{"compound": "double perovskite GeLa2MgO6", "method": "PBE0", "electronic band gap at the PBE0 level [eV]": 6.75}
{"compound": "Li3Se8TaZn4", "space_group": "P-4, #81", "method": "r²SCAN", "enthalpy of formation [eV per atom]": -0.96}
{"compound": "CHfNbS2", "space_group": "P3m1, #156", "method": "optB86b-vdW", "cell volume per atom [Å3/atom]": 16.8}
{"compound": "LaSbSc", "space_group": "I4/mmm, #139", "method": "GGA-PBEsol", "remark": "the magnetic order is undecided", "total magnetic moment per atom [Bohr magnetons per atom]": 0.14}
{"compound": "BrNbO2", "space_group": "Ama2, #40", "method": "HSE", "calculated Eg^dir [eV]": 2.82}
{"compound": "CeO4Si", "space_group": "I41/amd, #141", "method": "r2SCAN+rVV10", "crystallographic density Dx [g/cc]": 5.10, "energy relative to competing phases [meV/atom]": 22, "E_coh per atom [eV per atom]": 6.82}
{"compound": "BaZn2O3", "space_group": "Cmc21", "method": "r²SCAN", "enthalpy of formation [eV per atom]": -2.05}
{"compound": "AuH2P", "space_group": "P4222, #93", "system": "start: r²SCAN", "method": "GW (G0W0@r2SCAN)", "calculated band-gap energy [eV]": 1.63}
{"compound": "AcNi2As2", "space_group": "I4/mmm", "method": "r2SCAN, from the optical spectrum", "intraband plasma frequency [eV]": 4.40}
{"compound": "As2CaNi2", "space_group": "I4/mmm, #139", "observed": "plasma energy 4.34 eV (single crystal, in the basal plane, 300 K, ab-plane reflectance)", "method": "r2SCAN, from the optical spectrum", "intraband plasma frequency [eV]": 4.84}
{"compound": "F2GeLa2", "space_group": "P-3m1, #164", "method": "r2SCAN+rVV10", "enthalpy of formation [eV per atom]": -2.80}
{"compound": "BiNbSe2", "space_group": "P-6m2, #187", "method": "r2SCAN+rVV10, for the best-conducting or the mean polarisation", "ħω_p of the lowest plasmon (most conductive polarisation or polarisation average) [eV]": 19.43}
{"compound": "Mo3Zr", "space_group": "Pm-3n, #223", "method": "r2SCAN+rVV10", "enthalpy of formation [eV per atom]": 0.26}
{"compound": "I6MnPt", "space_group": "R-3, #148", "method": "r2SCAN+U", "DOS effective mass of electrons mde [mₑ]": 2.76, "smallest vertical gap to the next band up among states near the conduction band edge [eV]": 0.03, "effective electron mass mn* in the direction of lowest mass [mₑ]": 1.26, "maximum directional electron effective mass [mₑ]": 2.20, "CB to CB+1 separation ΔE at the CBM k-point [eV]": 0.13, "m*_DOS,h [mₑ]": 2.07}
{"compound": "CuRb3S2", "space_group": "R-3c, #167", "method": "r2SCAN+rVV10", "enthalpy of formation [eV per atom]": -1.06}
{"compound": "Cl2La3Si3", "space_group": "C2/m, #12", "method": "r2SCAN+rVV10", "charge-current spin polarization Pj (majority spin positive) [%]": 0.0, "√⟨v_F²⟩ [10⁵ m/s]": 3.34, "smallest principal value of the plasma frequency tensor [eV]": 0.62, "ρλ figure of merit [10⁻¹⁶ Ω m²]": 51.2, "best-axis ρλ product [10⁻¹⁶ Ω m²]": 22.8, "resistivity times electron mean free path along the axis where the product is largest [10⁻¹⁶ Ω m²]": 325.9}
{"compound": "Au2Cs2Hg", "space_group": "Cm, #8", "method": "r²SCAN", "total magnetic moment per atom [Bohr magnetons per atom]": 0.00}
{"compound": "AlAuS2", "space_group": "R-3m, #166", "method": "r2SCAN+rVV10", "DOS effective mass of electrons mde [mₑ]": 0.81, "effective electron mass mn* in the direction of lowest mass [mₑ]": 0.28, "maximum directional electron effective mass [mₑ]": 0.46, "CB to CB+1 separation ΔE at the CBM k-point [eV]": 2.21, "m*_DOS,h [mₑ]": 2.68, "hole effective mass in the lightest direction [mₑ]": 0.66}
{"compound": "Ag2Mg", "space_group": "I4/mmm, #139", "method": "r²SCAN", "total magnetic moment per atom [Bohr magnetons per atom]": 0.00}
{"compound": "AgF2Na", "space_group": "Pmmn, #59", "method": "r²SCAN", "enthalpy of formation [eV per atom]": -2.02}
{"compound": "Be3PtSi2Ti3", "space_group": "P-62m, #189", "method": "r²SCAN", "calculated band-gap energy [eV]": 0.00}
{"compound": "Ga6MgZn", "space_group": "Fm-3m, #225", "method": "r²SCAN", "enthalpy of formation [eV per atom]": 0.05}
{"compound": "ClLi", "space_group": "F-43m, #216", "method": "r2SCAN+rVV10", "total magnetic moment per atom [Bohr magnetons per atom]": 0.00}
{"compound": "Br4Li2Zn", "space_group": "Pmn21, #31", "method": "r2SCAN, of the electrons alone, at long wavelengths", "optical birefringence": 0.015, "real part of the refractive index": 1.727}